Calculated properties

| Formula | Symmetry | Case | Theory | Remark | Result | measured |
|---|---|---|---|---|---|---|
| FeRhPtAl | Pmmm | +1% uniaxial strain along [010] | DFT-PBEsol | - | DOS within ~0.2 eV of EF 0.816 states/eV per atom; average band velocity magnitude at EF 2.831 10⁵ m/s; degree of spin polarisation around EF -72.40 %; largest local spin magnetic moment μ_spin 2.994 μ_B; energy relative to the unstrained structure 0.655 meV per atom; stress along the uniaxial loading direction (positive for tension) 1.721 GPa | - |
| InLiO | P4/mmm | +1.5% biaxial strain in the (001) plane | DFT (LDA) | without LO-TO splitting | highest Γ-point phonon frequency 380 cm⁻¹ | - |
| MgMnSeTe | Pm | - | DFT-PBE | - | largest local spin magnetic moment μ_spin 4.617 μ_B | - |
| BaCo₂Bi₂O | P4/mmm | -1.5% biaxial strain in the (001) plane | DFT-PBE | - | lattice parameter a 3.777 Å; length of lattice vector c 9.427 Å; theoretical density 8.509 g/cm^3; average nearest-neighbor distance 2.517 Å; minimum distance from Co to its nearest neighbors 1.889 Å; longest Co–neighbour distance in the first coordination sphere 1.889 Å | - |
| ZrI₄ | C2/c | -2.25% biaxial strain in the (001) plane | PET-OMAD-S+D3(BJ) (machine-learned potential) | - | energy relative to the unstrained structure 4.725 meV per atom; average in-plane stress (tensile positive) -1.061 GPa | - |
| LiCr₃O₈ | Pnnm | +2% uniaxial strain along [001], other dimensions held | r2SCAN0 | not the ground state | largest local spin magnetic moment μ_spin 2.438 μ_B | - |
| ordered In₀.₅Ga₀.₅S₀.₂₅Se₀.₇₅ | P3m1 | - | HSEsol | - | calculated Eg (direct) 1.289 eV | - |
| ordered Zr₀.₅Ti₀.₅Si | P2₁/m | -1% biaxial strain in the (100) plane | DFT-PBE | - | cell volume per atom 16 Å3/atom | - |
| full-Heusler FeCo₂Ge | - | at 7.5 GPa | DFT (LDA) | - | total magnetic moment per atom 1.3 Bohr magnetons per atom | FeCo2Ge (Fm-3m) at ambient pressure: saturation moment per atom = 1.427 μB (polycrystal, 1.8 K, VSM) |
| V3Al | Pm-3n | - | DFT-r2SCAN | doubtful: the cell is unstable against strain in DFT | single-crystal elastic constant C11 17.20 GPa; single-crystal elastic constant C12 250.3 GPa; single-crystal elastic constant C44 -89.67 GPa | - |
| spinel MnRh₂O₄ | - | +2.4% biaxial strain in the (001) plane, other dimensions held | DFT-PBEsol | doubtful | energy relative to the unstrained structure 14.81 meV per atom | - |
| InB₂N₂P | Imm2 | - | PET-OMAD-S (machine-learned potential) | - | cell volume per atom 16 Å3/atom | - |
| Ga₂NP | P4̄m2 | - | MACE-MPA-0 (machine-learned potential) | - | B0 80 GPa | - |
| Hf₂TiTaO₈ | P2 | on the lattice of Hf2TiVO8 | DFT-PBEsol | - | largest local spin magnetic moment μ_spin 0.514 μ_B | - |
| ordered Hg₀.₅Zn₀.₅S | P3m1 | +1% biaxial strain in the (10-10) plane | Stillinger-Weber (force field) | - | energy relative to the unstrained structure 1.715 meV per atom; average in-plane stress (tensile positive) 1.211 GPa | - |
| CoTi | Pm3̄m | - | DFT-PBEsol | - | B0 177 GPa | bulk modulus = 154 GPa |
| AuI | - | freestanding sheet | DFT-PBE | doubtful | average nearest-neighbor distance 2.651 Å; lattice parameter a 5.990 Å; length of lattice vector b 6.795 Å; mean distance between the iodine site and the 2 closest atoms 2.651 Å | - |
| CSi₂O₆ | C2 | - | MACE-MPA-0+D3(BJ) (machine-learned potential) | - | B0 94 GPa | - |
| Ga₂TiO₅ | C2/c | -0.8% uniaxial strain along [010] | revTPSS | - | calculated Eg (direct) 2.687 eV | - |
| TiTa8AlC6 | P-6m2 | -1% uniaxial strain along [11-20] | DFT-PBE | - | length of lattice vector c 24.74 Å; theoretical density 12.71 g/cm^3; longest Ti–neighbour distance in the first coordination sphere 3.129 Å; mean transverse strain ε_trans 0.278 % | - |
| InTe | R3m | - | DFT (LDA) | - | cell volume per atom 34 Å3/atom | InTe (Fm-3m): volume = 29.22 Å³/atom (diffraction) |
| ordered Si₀.₂₅Ge₀.₇₅ | P4̄m2 | - | DFT-HSE06 | - | calculated Eg (direct) 1.216 eV | - |
| Mn₂Fe₃ | Fmmm | -3.6% biaxial strain in the (001) plane, other dimensions held | DFT-PBEsol | - | total magnetic moment per atom 1.4 Bohr magnetons per atom | - |
| InB₃O₆ | C2 | - | LAK | - | average electron effective mass 0.57 m_e | - |